{"formula": "Co1 Ge1 Ni1 Si1", "sg": "Pmm2, no. 25", "case": "(1 1 0) face, 8.9 Å thick", "xc": "WC", "remark": "doubtful: it includes the strain energy of another functional's geometry", "surface energy per unit area [J m⁻²]": 1.23}
{"formula": "cubic Ag2O", "case": "(1 1 1) face, 8.0 Å thick", "xc": "DFT-r2SCAN", "surface energy per unit area [J m⁻²]": 0.66}
{"formula": "CdZn4S5", "sg": "R3m", "xc": "MACE-MPA-0 (machine-learned potential)", "V/N [Å³ per atom]": 21.3}
{"formula": "Ge7 Ni16 Ti6", "sg": "Fm-3m, no. 225", "xc": "DFT-PBEsol", "a-axis length [Å]": 11.26, "lab value": "a = 11.421 Å (Mg6Cu16Si7 type)"}
{"formula": "Ge1 N2 Zn1", "sg": "R3m, no. 160", "case": "silicon substituting for nitrogen (next to 1 Ge and 3 Zn), biaxially strained by -0.8% in the ordered crystal's own (0001) plane, 1 out of 14", "xc": "mBJ", "net magnetic moment of the simulation cell (spin only) [μB]": 1.09, "maximum local spin moment [μB]": 0.280}
{"formula": "ordered Ba0.5Sr0.5TiO3", "sg": "Amm2, no. 38", "xc": "AM05", "computed largest E_g near the Fermi energy [eV]": 1.846, "computed energy separation between the highest filled and lowest empty states [eV]": 1.846, "lab value": "Ba0.5Sr0.5TiO3 (alloy, Pm-3m): band gap 3.46 eV (film, optical absorption edge)"}
{"formula": "YSc2N3", "sg": "C2/m", "case": "neutral Sc interstitial, 24-atom cell, from the pure elements", "xc": "PET-OMat-S (machine-learned potential)", "formation enthalpy [eV]": 6.56}
{"formula": "Al2 As1 In2 N3", "sg": "Cm, no. 8", "case": "(0 1 0) face, 5.3 Å thick", "xc": "PET-MAD-S 1.6+D3(BJ) (machine-learned potential)", "surface energy per unit area [J m⁻²]": 1.25}
{"formula": "Al1 As1", "sg": "Imm2, no. 44", "case": "tin substituting for aluminum, biaxial ε_∥ = -1.5% on (110), doping level 1/16", "xc": "DFT-PBEsol", "a-axis length [Å]": 3.957, "b-axis length [Å]": 4.115, "c lattice constant [Å]": 5.596, "average bond length at the dopant site (4 nearest neighbors) [Å]": 2.630, "atomic volume change ΔΩ/Ω_0 [%]": 1.398}
{"formula": "ordered Si0.5Ge0.5", "sg": "Imm2, no. 44", "case": "(0 1 0) face, H-terminated 19.4 Å slab", "xc": "DFT-HSE06", "computed smallest valence-to-conduction band gap at the same k-point [eV]": 1.171}
{"formula": "Ni2CuSn", "sg": "Ama2", "case": "(100) surface, 4.2 Å film", "xc": "MACE-MPA-0 (machine-learned potential)", "surface energy per unit area [J m⁻²]": 1.09}
{"formula": "In5GaTe4Se2", "case": "sheet", "xc": "PBE+rVV10L", "remark": "doubtful: it includes the strain energy of another functional's geometry", "formation enthalpy [eV/atom]": -0.29}
{"formula": "4H-Ge", "xc": "DFT-r2SCAN", "a-axis length [Å]": 4.005, "c lattice constant [Å]": 13.14, "lab value": "a = 3.99, c = 13.107 Å (4-layer polytype, powder X-ray diffraction refinement)"}
{"formula": "ordered NbMoS0.5Se3.5", "sg": "P3m1, no. 156", "case": "neutral molybdenum on the selenium site (site 1 of 7), 36 atoms per supercell, pure elements as reference", "xc": "SevenNet-l3i5 (machine-learned potential)", "remark": "doubtful: it includes the strain energy of another functional's geometry", "formation enthalpy [eV]": 3.87}
{"formula": "ordered Ta0.5Nb0.5As0.5P0.5", "sg": "Cm, no. 8", "case": "silicon substituting for phosphorus (next to 2 Nb and 4 Ta), 16.7% Si substitution", "xc": "DFT-PBE", "a-axis length [Å]": 12.01, "b-axis length [Å]": 3.417, "c lattice constant [Å]": 6.855, "average bond length at the dopant site (6 nearest neighbors) [Å]": 2.576, "atomic volume change ΔΩ/Ω_0 [%]": 0.405}
{"formula": "Ga2PAs", "sg": "C2", "xc": "DFT-r2SCAN", "computed largest E_g near the Fermi energy [eV]": 1.351, "computed energy separation between the highest filled and lowest empty states [eV]": 1.351, "lab value": "Ga2PAs (alloy, F-43m): band gap 2.0 eV (300 K)"}